Bi2CoO5 (Pmc21) by r²SCAN+U+rVV10 -> volume 13 Å³/atom
monoclinic MoO<sub>2</sub>(SeO<sub>3</sub>) (P2<sub>1</sub>/c) by r²SCAN+rVV10 -> net moment 0.0 μB/atom
CaCoBH (P4/nmm) by PBEsol+DMFT at 600 K with a fixed double counting -> magnetic ions' share of the states at the poorer edge of the gap by DMFT, taken as 0 if there is no gap or a wide band sets it 0.00 %
tetragonal VMn<sub>7</sub>C (P4/mmm) by r2SCAN -> shear modulus 71 GPa, Young's modulus 175 GPa
triclinic Ba<sub>2</sub>Si(BF<sub>4</sub>)<sub>2</sub>F<sub>6</sub> (P1), (1 0 -2) surface plane by r2SCAN -> surface energy 0.3 J/m2
orthorhombic Ta<sub>2</sub>CoB<sub>2</sub> (Immm), (1 1 2) surface plane by r2SCAN -> surface energy 3.2 J/m2
FeF4 (I41md) by HSE06 -> computed least direct gap 3.75 eV, density 3.41 g/cm³
orthorhombic BaSiN<sub>2</sub> (Cmce) by r2SCAN -> net moment 0.0 μB/atom
monoclinic RuTa<sub>2</sub>O<sub>7</sub> (C2/c) by r²SCAN+rVV10 -> net moment 0.0 μB/atom
La2MnIrN4 (C2/c) by r2SCAN -> density 8.36 g/cm³, energy above competing phases 35 meV/atom, cohesive energy 5.65 eV/atom, states at Fermi level 0.16 per eV per atom
Ti2Co2H (Cmce) by a learned potential, Reuss's bound at 300 K, on a structure that the potential relaxed and DFT didn't -> Reuss bulk modulus at 300 K by a learned potential 149.3 GPa
tetragonal BaLa<sub>5</sub>Ga<sub>3</sub> (P4) by r2SCAN (remark: the magnetic order is undecided) -> net moment 0.1 μB/atom
monoclinic Al<sub>4</sub>Ge<sub>3</sub>SiSe<sub>4</sub> (Pm), (0 0 1) surface plane by r²SCAN+rVV10 -> surface energy 0.1 J/m2
trigonal SrAgNbO<sub>4</sub> (P3) by r2SCAN -> net moment 0.0 μB/atom
Sr3La3AgCo7O21 (R3) by r2SCAN -> volume 11 Å³/atom
rhombohedral SrSc<sub>2</sub>IrO<sub>6</sub> (R3) by r2SCAN (remark: the magnetic order is undecided) -> net moment 0.1 μB/atom
Cu5Si3 (I4/mmm) by r2SCAN -> energy of formation 0.1 eV/atom
triclinic SiBAsO<sub>6</sub> (P1) by r²SCAN+rVV10 -> density 3.59 g/cm³, energy above competing phases 43 meV/atom, cohesive energy 5.69 eV/atom
triclinic Ag<sub>4</sub>RuO<sub>5</sub> (P-1) by r2SCAN -> largest atomic moment 1.30 μB, magnetisation 0.00 T, lead of parallel spins over the best other order -65 meV per magnetic atom
VCuSi2 (P21/m) by r2SCAN -> volume 14 Å³/atom
orthorhombic Sr<sub>9</sub>La<sub>6</sub>Al<sub>6</sub>Re<sub>4</sub>O<sub>35</sub> (Immm) by r2SCAN -> bulk modulus 172 GPa
anatase-type ZrO2 (I41/amd) by HSE06 -> computed least direct gap 5.78 eV, computed band gap with spin-orbit coupling 5.55 eV; vs measured: ZrO2 (monoclinic, P21/c): smallest direct gap = 5.3 eV (electron energy loss spectroscopy); ZrO2 (phase not stated): band gap = 5.8 eV (indirect)
orthorhombic FeCo<sub>2</sub>Pd<sub>2</sub>Pt (Amm2) by PBEsol+DMFT at 600 K with a fixed double counting -> magnetic ions' share of the states at the poorer edge of the gap by DMFT, taken as 0 if there is no gap or a wide band sets it 0.00 %, mean lasting moment of the Fe atoms by DMFT 2.81 μB
Sb2SiSe5 (C2/m) by r²SCAN+rVV10 -> volume 28 Å³/atom